[DFT (r2SCAN)] tetragonal RhPt (P4/mmm) (remark: metallic, and in good metals electrons carry most of the heat): Wiedemann–Franz electronic thermal conductivity at 300 K = 100 W/m-K, B/G = 2.42, speed of longitudinal sound waves = 5.03 km s⁻¹, vt = 2.60 km s⁻¹, average speed of sound = 2.91 km s⁻¹, θD = 355 K, minimum lattice thermal conductivity κ_min = 0.96 W/m-K
[DFT (r2SCAN)] body-centered cubic vanadium (remark: metallic, and in good metals electrons carry most of the heat): Wiedemann–Franz electronic thermal conductivity at 300 K = 26 W/m-K, B/G = 6.46, speed of longitudinal sound waves = 6.06 km s⁻¹, vt = 2.17 km s⁻¹, average speed of sound = 2.46 km s⁻¹, θD = 310 K, minimum lattice thermal conductivity κ_min = 1.0 W/m-K; vs experiment: longitudinal speed of sound 6.02 km/s, transverse speed of sound 2.87 km/s (cubic, 0 K), Debye temperature 399 K (compiled low-temperature limit)
[DFT (r2SCAN)] CaCuIn5 (P4/mmm) (remark: metallic, and in good metals electrons carry most of the heat): Wiedemann–Franz electronic thermal conductivity at 300 K = 45 W/m-K, B/G = 3.46, speed of longitudinal sound waves = 3.24 km s⁻¹, vt = 1.48 km s⁻¹, average speed of sound = 1.67 km s⁻¹, θD = 173 K, minimum lattice thermal conductivity κ_min = 0.42 W/m-K
[DFT (r2SCAN)] orthorhombic YCu₂ (Imma) (remark: metallic, and in good metals electrons carry most of the heat): Wiedemann–Franz electronic thermal conductivity at 300 K = 24 W/m-K, B/G = 4.69, speed of longitudinal sound waves = 4.08 km s⁻¹, vt = 1.66 km s⁻¹, average speed of sound = 1.88 km s⁻¹, θD = 216 K, minimum lattice thermal conductivity κ_min = 0.61 W/m-K; vs experiment: Debye temperature 236 K (polycrystal, calorimetric, heat capacity fit)
[DFT (r2SCAN)] rhombohedral BaRhZn₂ (R3m) (remark: metallic, and in good metals electrons carry most of the heat): Wiedemann–Franz electronic thermal conductivity at 300 K = 17 W/m-K, B/G = 3.04, speed of longitudinal sound waves = 3.54 km s⁻¹, vt = 1.69 km s⁻¹, average speed of sound = 1.90 km s⁻¹, θD = 197 K, minimum lattice thermal conductivity κ_min = 0.47 W/m-K
[DFT (r2SCAN)] TaV2Ga (P4/mmm) (remark: metallic, and in good metals electrons carry most of the heat): Wiedemann–Franz electronic thermal conductivity at 300 K = 23 W/m-K, B/G = 1.63, speed of longitudinal sound waves = 5.20 km s⁻¹, vt = 3.02 km s⁻¹, average speed of sound = 3.35 km s⁻¹, θD = 403 K, minimum lattice thermal conductivity κ_min = 1.0 W/m-K
[DFT (r2SCAN)] orthorhombic ZrZnInAl (Pmmm) (remark: metallic, and in good metals electrons carry most of the heat): Wiedemann–Franz electronic thermal conductivity at 300 K = 95 W/m-K, B/G = 1.48, speed of longitudinal sound waves = 5.40 km s⁻¹, vt = 3.22 km s⁻¹, average speed of sound = 3.56 km s⁻¹, θD = 402 K, minimum lattice thermal conductivity κ_min = 0.95 W/m-K
[DFT (r2SCAN)] hexagonal Zr₃Ir₂PdAl₃ (P6̄2m) (remark: metallic, and in good metals electrons carry most of the heat): Wiedemann–Franz estimate of the electron thermal conductivity in PBEsol at 300 K = 14 W/m-K, B/G = 2.64, speed of longitudinal sound waves = 5.29 km s⁻¹, vt = 2.65 km s⁻¹, average speed of sound = 2.98 km s⁻¹, θD = 342 K, minimum lattice thermal conductivity κ_min = 0.88 W/m-K
[DFT (r2SCAN)] ZrIrSi (Pnma) (remark: metallic, and in good metals electrons carry most of the heat): Wiedemann–Franz electronic thermal conductivity at 300 K = 7.5 W/m-K, B/G = 1.80, speed of longitudinal sound waves = 5.91 km s⁻¹, vt = 3.34 km s⁻¹, average speed of sound = 3.71 km s⁻¹, θD = 438 K, minimum lattice thermal conductivity κ_min = 1.1 W/m-K
[DFT (r2SCAN)] ZrAuZn (P63/mmc) (remark: metallic, and in good metals electrons carry most of the heat): Wiedemann–Franz electronic thermal conductivity at 300 K = 28 W/m-K, B/G = 2.62, speed of longitudinal sound waves = 4.23 km s⁻¹, vt = 2.13 km s⁻¹, average speed of sound = 2.39 km s⁻¹, θD = 274 K, minimum lattice thermal conductivity κ_min = 0.70 W/m-K
[DFT (r2SCAN)] tetragonal LaMgRhGe₂ (I4̄m2) (remark: metallic, and in good metals electrons carry most of the heat): Wiedemann–Franz electronic thermal conductivity at 300 K = 27 W/m-K, B/G = 1.76, speed of longitudinal sound waves = 5.03 km s⁻¹, vt = 2.86 km s⁻¹, average speed of sound = 3.18 km s⁻¹, θD = 350 K, minimum lattice thermal conductivity κ_min = 0.82 W/m-K
[DFT (r2SCAN)] orthorhombic Hf₃Zr (Pmm2) (remark: metallic, and in good metals electrons carry most of the heat): Wiedemann–Franz electronic thermal conductivity at 300 K = 22 W/m-K, B/G = 1.87, speed of longitudinal sound waves = 3.98 km s⁻¹, vt = 2.23 km s⁻¹, average speed of sound = 2.48 km s⁻¹, θD = 261 K, minimum lattice thermal conductivity κ_min = 0.59 W/m-K
[DFT (r2SCAN)] cubic YCu₅ (F4̄3m) (remark: metallic, and in good metals electrons carry most of the heat): Wiedemann–Franz electronic thermal conductivity at 300 K = 21 W/m-K, B/G = 3.37, speed of longitudinal sound waves = 4.61 km s⁻¹, vt = 2.12 km s⁻¹, average speed of sound = 2.39 km s⁻¹, θD = 294 K, minimum lattice thermal conductivity κ_min = 0.84 W/m-K
[DFT (r2SCAN)] rhombohedral BaCuZn₂ (R3m) (remark: metallic, and in good metals electrons carry most of the heat): Wiedemann–Franz electronic thermal conductivity at 300 K = 25 W/m-K, B/G = 3.41, speed of longitudinal sound waves = 3.36 km s⁻¹, vt = 1.54 km s⁻¹, average speed of sound = 1.74 km s⁻¹, θD = 181 K, minimum lattice thermal conductivity κ_min = 0.44 W/m-K
[DFT (r2SCAN)] tetragonal ScIr₃Al₂ (P4/mmm) (remark: metallic, and in good metals electrons carry most of the heat): Wiedemann–Franz estimate of the electron thermal conductivity in PBEsol at 300 K = 86 W/m-K, B/G = 2.46, speed of longitudinal sound waves = 5.14 km s⁻¹, vt = 2.64 km s⁻¹, average speed of sound = 2.95 km s⁻¹, θD = 361 K, minimum lattice thermal conductivity κ_min = 0.98 W/m-K
[DFT (r2SCAN)] tetragonal Nb₄N₅ (I4/m) (remark: metallic, and in good metals electrons carry most of the heat): Wiedemann–Franz electronic thermal conductivity at 300 K = 6.7 W/m-K, B/G = 1.70, speed of longitudinal sound waves = 8.45 km s⁻¹, vt = 4.85 km s⁻¹, average speed of sound = 5.39 km s⁻¹, θD = 716 K, minimum lattice thermal conductivity κ_min = 2.0 W/m-K